Calculated properties

[PBEsol] K2SeBr6 in Fm-3m, +1% biaxial strain in the (001) plane: V/N = 31.1 Å3/atom [experiment: unstrained K2SeBr6 (Fm-3m): volume = 30.91 Å³/atom (diffraction)]
[revTPSS] Be4CuP3 in P-6m2, at 1 GPa: computed energy band gap = 0.00 eV